First-principles data

| Crystal | Symmetry | Method | Remark | Calculated bandgap energy [eV] | measured |
|---|---|---|---|---|---|
| VCu2RbS4 | Ama2 | r2SCAN+rVV10 | - | 1.27 | band gap = 1.45 eV (optical measurement) |
| ZrHf2N4 | Cmcm | HSE06 | - | 0.71 | - |
| VMgO3 | P-1 | HSE06 | - | 3.01 | - |
| Sr2CaWO6 | P21/c | DD-RSH-CAM with spin-orbit coupling | - | 5.96 | band gap = 3.51 eV (double perovskite, powder, optical gap quoted from earlier work) |
| Zn2CdSe3 | Cc | HSE06 | - | 2.02 | - |
| ScRhTe | F-43m | DD-RSH-CAM with spin-orbit coupling | - | 0.76 | - |
| 1T-HfS2 | P-3m1 | HSE06 | - | 1.86 | band gap = 1.9 eV |
| HgSrNa | I4/mmm | r2SCAN+rVV10 | - | 0.00 | - |
| SbAsSe3 | P2_1/c | HSE06 | - | 1.71 | - |
| Ru2Y2Si2C | C2/m | r2SCAN | - | 0.00 | - |
| KReO4 | I41/a | HSE06 | - | 5.60 | - |
| Sc2ZnO4 | Fd-3m | HSE06 | - | 4.88 | - |
| Al2Zn3Te6 | R3 | HSE06 | - | 2.52 | - |
| Rb2VO3 | Cmcm | HSE06 | - | 3.49 | - |
| wurtzite-derived Zn2PN3 | - | an optimally tuned hybrid with spin-orbit coupling | - | 4.65 | band gap = 4.2 eV (powder, N K-edge X-ray emission and absorption spectroscopy) |
| zinc-blende ZnPo | - | HSE06 | - | 0.47 | - |
| Ca2GeO4 | Fd-3m | HSE06 | - | 4.15 | - |
| ZnCu2SiTe2Se2 | Fmm2 | DD-r2SCANH with spin-orbit coupling | - | 0.83 | - |
| MoCr15Ca16O48 | P-1 | r2SCAN+U | - | 0.35 | - |
| Be2Rb2Si2O7 | Pnn2 | an optimally tuned hybrid with spin-orbit coupling | - | 8.39 | - |
| As2S3 | Pnma | HSE06+D3 | - | 1.78 | As2S3 (amorphous, glass): optical gap = 2.39 eV (approximate) |
| ZrBi2O5 | Pnma | HSE06 | - | 2.41 | - |
| NiGeSb | P2_1/c | r2SCAN | - | 0.00 | - |
| CuSi31B16P16 | C2 | HSE06 | - | 0.06 | - |
| RbNa2P | Pmmn | DD-r2SCANH with spin-orbit coupling | - | 1.32 | - |
| BiSiTe3 | P-31m | r2SCAN+rVV10 | - | 0.96 | BiSiTe3 (R-3): band gap = 0.25 eV (infrared absorption edge) |
| Na2Zn2S3 | P21/c | r2SCAN+rVV10 | - | 2.69 | Na2Zn2S3 (C2/c): band gap = 3.6 eV (powder, diffuse reflectance) |
| W7OsS16 | Cm | HSE06+D3 | - | 1.02 | - |
| Hf8PdMg15O32 | P1 | HSE06 | - | 3.31 | - |
| BiTeO4 | Cc | r2SCAN | - | 3.09 | - |
| Cr3V5 | P4/mmm | r2SCAN | - | 0.00 | - |
| ZnPrGeO | P4/nmm | r2SCAN | 4f levels left out | 0.00 | - |